## ordered In0.125Ga0.875Se0.625S0.375 (space group P3m1)
HSE06+D3 results
lattice parameter a: 3.731 Å
lattice constant c: 32.56 Å
mass density: 4.628 g/cc
average nearest-neighbor distance: 2.435 Å
min. Ga–1NN distance: 2.374 Å
first-shell Ga bond distance (max.): 2.622 Å

## Ir3B2 (space group Imma)
PBEsol results
lattice parameter a: 2.818 Å
unit-cell edge length b: 5.707 Å
lattice constant c: 14.45 Å
mass density: 17.10 g/cc
average nearest-neighbor distance: 2.109 Å

## Ti4K2O9 (space group C2/m), at 8 GPa
HSE06 results
lattice parameter a: 17.40 Å
unit-cell edge length b: 3.731 Å
lattice constant c: 11.76 Å
mass density: 3.755 g/cc
average nearest-neighbor distance: 1.912 Å
min. Ti–1NN distance: 1.689 Å
measured: Ti4K2O9 (C2/m): a = 18.25, b = 3.79, c = 12.01 Å (on the paper's own axes)

## ordered Hf0.5Zr0.5Se1.75Te0.25 (space group Pm), +1.5% uniaxial strain along [100]
HSE06+D3 results
lattice parameter a: 6.638 Å
unit-cell edge length b: 3.780 Å
lattice constant c: 12.79 Å
mass density: 6.314 g/cc
average nearest-neighbor distance: 2.686 Å
min. Hf–1NN distance: 2.643 Å

## GaCo3 (space group Cmcm), spins ferromagnetic
PBEsol results
lattice parameter a: 6.522 Å
unit-cell edge length b: 7.408 Å
lattice constant c: 3.676 Å
mass density: 9.220 g/cc
average nearest-neighbor distance: 2.392 Å

## CdPbF4 (space group P4/mmm), at 15 GPa
HSE06 results
lattice parameter a: 3.802 Å
lattice constant c: 5.587 Å
mass density: 8.135 g/cc
average nearest-neighbor distance: 2.315 Å
min. F–1NN distance: 2.291 Å
first-shell F bond distance (max.): 2.688 Å

## Cd3ZnS3Te (space group P3m1), -2% uniaxial strain along [11-20]
r2SCAN results
lattice parameter a: 4.187 Å
lattice constant c: 13.89 Å
mass density: 5.006 g/cc
average nearest-neighbor distance: 2.503 Å
min. Te–1NN distance: 2.746 Å
first-shell Te bond distance (max.): 2.812 Å

## Pb3Cd2S5 (space group I4/mmm)
HSE06 results
lattice parameter a: 4.140 Å
lattice constant c: 28.33 Å
mass density: 6.885 g/cc
average nearest-neighbor distance: 2.710 Å
min. Cd–1NN distance: 2.571 Å
first-shell Cd bond distance (max.): 2.929 Å

## ordered Mg0.2Cd0.4Hg0.4Se (space group I-4m2), -0.8% biaxial strain in the (001) plane
HSE06 results
lattice parameter a: 4.299 Å
lattice constant c: 30.87 Å
mass density: 6.084 g/cc
average nearest-neighbor distance: 2.637 Å
min. Cd–1NN distance: 2.656 Å
first-shell Cd bond distance (max.): 2.660 Å

## PbAuDy (space group F-43m)
PBEsol results
lattice parameter a: 6.777 Å
mass density: 12.09 g/cc
average nearest-neighbor distance: 2.935 Å
measured: a = 6.728 Å (MgAgAs type, X-ray powder diffraction)

## SeO2 (space group Pmc2_1), -1.5% biaxial strain in the (100) plane
HSE06+D3 results
lattice parameter a: 5.078 Å
unit-cell edge length b: 4.435 Å
lattice constant c: 7.685 Å
mass density: 4.259 g/cc
average nearest-neighbor distance: 1.676 Å
first-shell O bond distance (max.): 1.790 Å
measured: unstrained SeO2 (selenolite, tetragonal, P42/mbc): density = 4.161 g/cm³ (299 K, X-ray diffraction)

## Sm2CN2O2 (space group P-3m1)
PBEsol results
lattice parameter a: 3.796 Å
lattice constant c: 8.143 Å
mass density: 6.092 g/cc
average nearest-neighbor distance: 1.834 Å
measured: a = 3.828, c = 8.267 Å (powder X-ray diffraction)

## ordered Ti0.75Hf0.25C (space group Cmmm), -2% biaxial strain in the (001) plane
r2SCAN results
lattice parameter a: 6.119 Å
unit-cell edge length b: 8.654 Å
lattice constant c: 3.161 Å
mass density: 7.344 g/cc
average nearest-neighbor distance: 2.153 Å
min. C–1NN distance: 2.121 Å

## Mo14NbCu (space group Cmmm), at 2 GPa
r2SCAN results
lattice parameter a: 6.293 Å
unit-cell edge length b: 8.892 Å
lattice constant c: 8.869 Å
mass density: 10.04 g/cc
average nearest-neighbor distance: 2.698 Å
min. Mo–1NN distance: 2.686 Å

## InHf4C2Sb (space group P-6m2)
r2SCAN results
lattice parameter a: 3.354 Å
lattice constant c: 14.29 Å
mass density: 11.63 g/cc
average nearest-neighbor distance: 2.474 Å

## PbSnSi4CGe5 (space group R3)
PBEsol results
lattice parameter a: 6.714 Å
lattice constant c: 19.61 Å
mass density: 5.293 g/cc
average nearest-neighbor distance: 2.257 Å

## Hf2CuCeN4 (space group Cmcm), +0.8% biaxial strain in the (001) plane
PBEsol results
lattice parameter a: 3.265 Å
unit-cell edge length b: 10.84 Å
lattice constant c: 10.95 Å
mass density: 10.57 g/cc
average nearest-neighbor distance: 2.081 Å
min. Hf–1NN distance: 2.100 Å

## C2H2N2O (space group Pnma), at 1 GPa
HSE06+D3 results
lattice parameter a: 8.367 Å
lattice constant c: 7.019 Å
mass density: 1.557 g/cc
average nearest-neighbor distance: 1.117 Å
min. C–1NN distance: 1.150 Å
first-shell C bond distance (max.): 1.474 Å
measured: C2H2N2O (Pnma): a = 8.519, b = 5.427, c = 7.235 Å (single crystal, 293 K, single-crystal X-ray diffraction, on the paper's own axes)

## InScSi2O7 (space group Imma), -1% biaxial strain in the (001) plane
r2SCAN results
lattice parameter a: 6.518 Å
unit-cell edge length b: 6.623 Å
lattice constant c: 9.415 Å
mass density: 5.359 g/cc
average nearest-neighbor distance: 1.843 Å
min. Si–1NN distance: 1.764 Å

## WZ AlAs
PBEsol results
lattice parameter a: 4.008 Å
lattice constant c: 6.588 Å
mass density: 3.692 g/cc
average nearest-neighbor distance: 2.457 Å
min. Al–1NN distance: 2.457 Å
first-shell Al bond distance (max.): 2.467 Å
measured: AlAs (F-43m): density = 3.73 g/cm³ (300 K)

## Ti6CuCo5 (space group Cmmm), +1% biaxial strain in the (100) plane
PBEsol results
lattice parameter a: 4.120 Å
unit-cell edge length b: 12.63 Å
lattice constant c: 5.998 Å
mass density: 6.867 g/cc
average nearest-neighbor distance: 2.545 Å
min. Ti–1NN distance: 2.533 Å

## CuCoIrW (space group F-43m), at 2 GPa
PBEsol results
lattice parameter a: 5.917 Å
mass density: 15.99 g/cc
average nearest-neighbor distance: 2.562 Å
min. Ir–1NN distance: 2.562 Å
first-shell Ir bond distance (max.): 2.562 Å
ΔV/V0: -0.691 %

## IrSiP (space group Pmn2_1), -0.75% biaxial strain in the (010) plane
r2SCAN results
lattice parameter a: 2.846 Å
unit-cell edge length b: 5.315 Å
lattice constant c: 5.972 Å
mass density: 9.238 g/cc
average nearest-neighbor distance: 2.319 Å
min. Si–1NN distance: 2.293 Å

## ordered In0.125Ga0.375Al0.5N (space group R3m)
r2SCAN results
lattice parameter a: 3.176 Å
lattice constant c: 62.66 Å
mass density: 4.952 g/cc
average nearest-neighbor distance: 1.915 Å